Ta3NbC4 (C2/m) by DFT-PBEsol => atomic volume 11.0 Å³/atom
Ti2VCN2 (Imm2) by DFT-PBEsol => mass density 5.637 g/cc, mean nearest-neighbour distance 2.068 Å, unit-cell parameter a 2.955 Å, lattice constant b 4.187 Å, c-axis lattice parameter 8.889 Å, average of the 6 shortest interatomic distances from the V site 2.087 Å
Ca3Pb (Pm-3m), +1.6% [001] uniaxial strain by PET-OMAD-S (machine-learned potential) => energy difference ΔE with respect to the unstrained lattice 1.114 meV/atom, uniaxial tensile stress (negative in compression) 0.719 GPa
InTe, 2D sheet by DFT-HSE06 => theoretical minimum direct band gap 2.460 eV
Si2CGe (P3m1) by rev-vdW-DF2 => N(E) within ~0.2 eV of EF 0.154 states/eV per atom
MgZnO2 (Pmc2_1), +1.6% [100] uniaxial strain by rigid-ion Morse (force field) => atomic volume 11.9 Å³/atom
zincblende InSb, biaxial ε∥ = +3%, (001) plane by DFT-PBEsol => atomic volume 35.1 Å³/atom; vs measured: unstrained InSb (F-43m): volume = 34.12 Å³/atom (diffraction)
Bi4Sb2Te5Se (P3m1) by SevenNet-0+D3(BJ) (machine-learned potential) => bulk modulus 41 GPa
antifluorite Na2Se (Fm-3m), +2% [001] uniaxial strain by DFT-PBE => theoretical minimum direct band gap 1.978 eV
SnGeSeS3 (P1), -1% [001] uniaxial strain by SevenNet-0 (machine-learned potential) => energy difference ΔE with respect to the unstrained lattice 0.172 meV/atom, uniaxial tensile stress (negative in compression) -0.185 GPa
InAl2N3 (P3m1), -3% uniaxial strain along [1-100], other dimensions held by DFT-PBEsol => mean nearest-neighbour distance 1.924 Å, minimum first-shell distance around Al 1.860 Å, longest Al–X distance (X = first-shell neighbor) 1.936 Å
WMoSe3Te, sheet, +0.75% uniaxial strain along a shortest lattice vector by HSE06@PBE (remark: doubtful) => ionization energy 5.40 eV
TaNbO5 (Pmc2_1) by DFT-r2SCAN => atomic volume 17.2 Å³/atom
rhombohedral Sb (R-3m), +1.5% uniaxial strain along [0001] by DFT-PBE => energy difference ΔE with respect to the unstrained lattice 0.605 meV/atom, uniaxial tensile stress (negative in compression) 0.413 GPa
SnSiC2 (P63mc) by PET-OMat-S (machine-learned potential) => Hill shear modulus 113.7 GPa, VRH Young's modulus 274.6 GPa, elastic tensor component C11 318.9 GPa, elastic tensor component C12 86.11 GPa, elastic tensor component C13 52.59 GPa, elastic tensor component C33 391.4 GPa
ScInN2 (Pmmn) by PET-OMat-S (machine-learned potential) => heat of formation -0.82 eV/atom